DFT results

With our DFT code (r²SCAN), we obtain for 10% SnS-alloyed SnSe:Li (N_Li = 10^18.55 cm⁻³, T_growth = 400 °C, anion share = 0.85) a log10 p (cm^-3) of 19.62. Calculations on Ga2AsSb on Ga2In2As3Sb at +2.5% strain, cation first with VASP (PBE) (remark: positive if it keeps its carrier in the second material) yield a valence-band lineup of -0.151 eV and a conduction band offset (CBO) of 0.166 eV. Calculations on CuSe (space group P-3m1) with r²SCAN+rVV10 yield an E_form of -0.11 eV per atom. In the lab, CuSe (P63/mmc) shows a formation enthalpy of -39.5 kJ/mol (298 K). With r²SCAN, we obtain for RuRhGeAs3 (space group Pm) an E_form of -0.41 eV per atom. Calculations on CuRuTa2S4 (space group P-1) with r²SCAN yield a V/N of 18.2 Å³ per atom. With ΔSCF r²SCAN, we obtain for OV⁰ in 3C-SiC with cap Ge+Ge+Ge at (+0.3, +0.3, −2)% strain a ZPL energy of 1.058 eV. With r²SCAN, we obtain for Tl2MoO4 (space group C2) a V/N of 19.5 Å³ per atom. Measurements on Tl2MoO4 (P-3m1) find a volume of 19.68 Å³/atom (350 K, diffraction). Calculations on Si, doped with 10^15.3 cm⁻³ B, grown at 1100 °C with VASP (PBEsol) (remark: an upper limit) yield a common logarithm of the compensating charge per cubic centimetre of 12. With r²SCAN, we obtain for KPdPb (space group Pnma) a volumetric mass density of 7.33 g/cm³, an E_coh of 2.84 eV per atom and a density of states at the Fermi energy of 0.55 per eV per atom. With GGA-PBEsol, we obtain for a 1.4 µm InP region doped to a level of 2 × 10¹⁶ per cm³ a formation enthalpy from the binaries of 0.0 meV per atom. Calculations on a UZrSi(001) slab (space group P4/nmm) with r²SCAN yield a vacuum work function of 3.18 eV. Calculations on CaMg2F6 (space group Pbcn) with r²SCAN yield an E_form of -3.97 eV per atom. Calculations on TbNiSb2 (space group P4/nmm) with r²SCAN yield a volumetric mass density of 8.59 g/cm³, a formation energy ΔE_cp relative to the most competing phases of 61 meV per atom and a density of states at the Fermi energy of 0.57 per eV per atom. Calculations on Ce3Ni2B2N3 (space group I4/mmm) with r²SCAN yield a volumetric mass density of 7.71 g/cm³, a formation energy ΔE_cp relative to the most competing phases of -6 meV per atom, an E_coh of 6.03 eV per atom and a density of states at the Fermi energy of 0.61 per eV per atom. Calculations on BaLaPt (space group Cmcm) with GGA-PBE yield a V/N of 37.2 Å³ per atom. Calculations on CaCu2Be3 (space group P6/mmm) with GGA-PBEsol yield a V/N of 12.7 Å³ per atom.